Simulation summary

Crystal	Space group	System	experiment	Functional	Remark	Volume [Å^3/atom]
Hf5Te4	I4/m	-	-	vdW-DF2	-	26.5
Ga6P2AsSb3	P3m1, no. 156	-	-	DFT-PBEsol	-	24.7
Al5In2As4P3	R3m, no. 160	-	-	PET-OMat-S (machine-learned potential)	-	23.9
VNb4C4	I4/m, no. 87	-	-	MACE-MPA-0 (machine-learned potential)	-	12.0
PdNbSi	Pnma, no. 62	-	-	DFT-r2SCAN	-	15.1
Lu3NiGa2Zn3	P-62m	-	-	PET-OMat-S (machine-learned potential)	-	18.4
In3Cu4Ni4Pd	P3m1, no. 156	3 GPa	-	PET-OMat-S (machine-learned potential)	-	13.7
AgNCO	Cmcm	at 8 GPa	-	rev-vdW-DF2	-	12.1
In5RhHf	P4/mmm, no. 123	-	-	DFT-PBEsol	-	21.1
1T-niobium disulfide	P-3m1, no. 164	+1% uniaxial deformation along [11-20]	-	rev-vdW-DF2	-	19.0
TiMoIr4Ag2	P-4m2	-	-	DFT-HSE06	-	14.8
HfZr2SiO8	Pmmn	-	-	MACE-MPA-0 (machine-learned potential)	-	11.7
ZrFeMnGe2	I-4m2, no. 119	6 GPa	-	DFT-PBEsol	-	14.3
TlCs2Br3	Immm, no. 71	-	-	DFT (LDA)	-	39.8
HfCu2SSe2	C2/m, no. 12	-	-	DFT-PBEsol	-	19.5
W5Cr2	C2/m, no. 12	+1.2% isotropic strain within the (010) plane	-	SevenNet-l3i5 (machine-learned potential)	-	15.0
CO2 (carbon dioxide)	Pbcn, no. 60	-	CO2 (Pa-3): volume = 14.82 Å³/atom (150 K, diffraction)	DFT (LDA)	-	12.6
CaZn2O3	Immm	at 5 GPa	-	optB88-vdW	-	11.4
SnTiHf2Te6S2	P2/m, no. 10	-	-	rev-vdW-DF2	-	28.7
In5PBi2Sb2	I-4m2, no. 119	-	-	MACE-MPA-0 (machine-learned potential)	-	35.1
H6SeSBr2	R3m, no. 160	+0.5% isotropic strain within the (0001) plane	-	MACE-MPA-0+D3(BJ) (machine-learned potential)	-	17.1
Fe2Pr2O3Se2	I4/mmm, no. 139	-	-	MACE-MPA-0 (machine-learned potential)	doubtful: it relaxed to a cell whose proportions differ from the given one's by over 8%	18.1
Al5Ir	P4/mmm, no. 123	-	-	DFT-PBEsol	-	15.4
MnAl (manganese aluminum)	Pm-3m, no. 221	+1% isotropic strain within the (110) plane	-	SevenNet-l3i5 (machine-learned potential)	-	13.0
Al4Cu3Co	P4/mmm, no. 123	-	-	DFT-PBEsol	-	12.5
B20 AlPt	-	-0.8% uniaxial deformation along [001]	-	DFT-HSE06	-	14.4
WHfO4	I-4m2, no. 119	-	-	DFT-PBEsol	-	12.4
CoMn	Pm-3m, no. 221	+3% uniaxial deformation along [001]	-	MACE-MPA-0 (machine-learned potential)	-	12.0
AlB2 (aluminum diboride)	P6/mmm, no. 191	+2% uniaxial deformation along [1-100]	-	MS1	-	8.8
Sn2CoLa6	P-62m, no. 189	+1.5% isotropic strain within the (0001) plane	-	PET-OMat-S (machine-learned potential)	-	30.9
Fe2P-type Pd2Ge	-	-	-	MACE-MPA-0 (machine-learned potential)	-	15.5
GaIn3N3Sb	P3m1, no. 156	+1% uniaxial deformation along [0001]	-	GFN1-xTB (tight binding)	doubtful: this method may have relaxed the cell to another structure than the given one	17.3